DFT results

r2SCAN+rVV10 gives Ba2ZnGeSb in Pbcm, #57 an enthalpy of formation of -0.8 eV/atom. DFT (PBE) predicts that Cu2WS4 in I-42m, #121 has an enthalpy of formation of -0.5 eV/atom. DFT (PBE) predicts that ZrNi2 in Fd-3m, #227 has an enthalpy of formation of -0.4 eV/atom. r2SCAN+U predicts that Li2Ag2Cr5O10 in P-3m1, #164 has an enthalpy of formation of -2.0 eV/atom. HSEsol gives Sr2SiSe4 in P21/m an enthalpy of formation of -1.6 eV/atom. HSE06 hybrid DFT predicts that CsAu3SbP in R3m, #160 has an enthalpy of formation of -0.4 eV/atom. r2SCAN+rVV10 predicts that CaFeO2Br in C2/m, #12 has an enthalpy of formation of -2.2 eV/atom. r2SCAN+rVV10 gives pyrargyrite Ag3SbS3 an enthalpy of formation of -0.1 eV/atom. Measurements on it find a formation enthalpy of -141 kJ/mol (at 298 K, by electromotive force measurements). DFT (PBE) gives I in P4_12_12, #92 an enthalpy of formation of 0.0 eV/atom. r2SCANh predicts that NaLaS4 in P4/nbm, #125 has an enthalpy of formation of -1.4 eV/atom. r2SCAN meta-GGA gives Ba3In3Ge20 in Pm-3n, #223 an enthalpy of formation of -0.2 eV/atom. r2SCAN meta-GGA gives RbNaMn2N4 in R3, #146 an enthalpy of formation of -0.3 eV/atom.